According to r2SCAN+rVV10, ordered TlGa0.5Al0.5Te2 (I-42m) has a mean atomic volume of 30.8 Å^3/atom.
At the r2SCAN level, PbZrMo2S6 (P63/mcm) shows a mean atomic volume of 21.4 Å^3/atom.
According to rev-vdW-DF2, CaPb2O2Br2 (C2/m) has a mean atomic volume of 24.3 Å^3/atom.
At the PBE level, La2Tl (I4/mmm) shows a mean atomic volume of 31.8 Å^3/atom.
At the r2SCAN level, Lu2Ir2B8H (Pm) (spin polarisation off) shows a mean atomic volume of 9.4 Å^3/atom.
According to r2SCAN+rVV10, La3SbAs2 (P4/nmm) has a mean atomic volume of 31.2 Å^3/atom.
According to r2SCAN+rVV10, CsCu2NbTe4 (Ama2) has a mean atomic volume of 32.0 Å^3/atom.
At the vdW-DF-cx level, I-Cu2WSe4 shows a mean atomic volume of 23.0 Å^3/atom.
At the r2SCAN level, ZrTa4B10 (Cmmm) shows a mean atomic volume of 9.3 Å^3/atom.
Experimentally, ZnV2O6 (C2) has a volume of 11.07 Å³/atom (diffraction). At the r2SCAN+U level, brannerite-type ZnV2O6 shows a mean atomic volume of 11.1 Å^3/atom.
At the r2SCAN+rVV10 level, Na2CaCl4 (Imma) shows a mean atomic volume of 26.7 Å^3/atom.
According to r2SCAN+rVV10, Li4Re4O7SeF16 (P1) has a mean atomic volume of 12.7 Å^3/atom.